DFT results

rock-salt CaS [Fm-3m] | DFT (r2SCAN) | bulk modulus 62 GPa; vs measured: bulk modulus 56.7 GPa (298 K, isothermal)
LaCu₄Al [#65] | DFT (r2SCAN) | bulk modulus 104 GPa
magnesium metaborate [#15] | r²SCAN+rVV10 | bulk modulus 174 GPa
CdZnTe₂ [#122] | r²SCAN+rVV10 | bulk modulus 47 GPa
iron(III) titanate [#15] | r²SCAN+U | bulk modulus 205 GPa
Ba₂O(OH)₂ [#12] | DFT (r2SCAN) | bulk modulus 58 GPa
Lu2Co3Al [R-3m] | DFT (r2SCAN) | bulk modulus 109 GPa
Mg₆Al₇ [#166] | DFT (r2SCAN) | bulk modulus 61 GPa
Ta₂VC₂ [#166] | DFT (r2SCAN) | bulk modulus 271 GPa
Sc₄Cu₂O [#139] | DFT (r2SCAN) | bulk modulus 97 GPa
Sc₂GeSe [#166] | r²SCAN+rVV10 | bulk modulus 82 GPa
FeGa₄Al [#140] | DFT (r2SCAN) | bulk modulus 88 GPa
wurtzite-kesterite Ag₂ZnSiS₄ | DFT (r2SCAN) | bulk modulus 67 GPa
MgCdZn₂Te₄ [#82] | DFT (r2SCAN) | bulk modulus 44 GPa
thortveitite-type magnesium diarsenate | DFT (r2SCAN) | bulk modulus 116 GPa
titanium(II) sulfide [#194] | DFT (LDA) | bulk modulus 166 GPa
Zn₂Ge₂AsP₃ [#5] | DFT (r2SCAN) | bulk modulus 81 GPa
Zr3TaSe8 [R-3m] | r²SCAN+rVV10 | bulk modulus 37 GPa
Na2HgGeSe4 [I-42m] | DFT (r2SCAN) | bulk modulus 28 GPa
ThIr₃Ga₂ [#191] | DFT (r2SCAN) | bulk modulus 208 GPa
LiBa2Fe2N3 [C2/c] | DFT (r2SCAN) | bulk modulus 69 GPa
calcium monophosphide [#189] | DFT (r2SCAN) | bulk modulus 56 GPa
Cu₄ZrSe₄ [#121] | DFT (r2SCAN) | bulk modulus 67 GPa
TiMn [#221] | DFT (r2SCAN) | bulk modulus 92 GPa
Ni₆(P₃O₁₀)(P₂O₇)₂ [#11] | r²SCAN+U | bulk modulus 102 GPa
Na₄Mg(SCN)₆ [#163] | DFT (r2SCAN) | bulk modulus 13 GPa
Ti₂TlC MAX phase | DFT (r2SCAN) | bulk modulus 135 GPa
HfTa₂B₄ [#71] | DFT (r2SCAN) | bulk modulus 284 GPa
Sr16V12O39 [P1] | r²SCAN+U | bulk modulus 147 GPa
Mn2ZnGa [I4/mmm] | DFT (r2SCAN) | bulk modulus 89 GPa
Hf₃Fe₂Si₃ [#63] | DFT (PBEsol) | bulk modulus 185 GPa
rhombohedral antimony tritelluride | r²SCAN+D4 | bulk modulus 28 GPa; vs measured: bulk modulus 40 GPa (equation of state with B' = 4.0)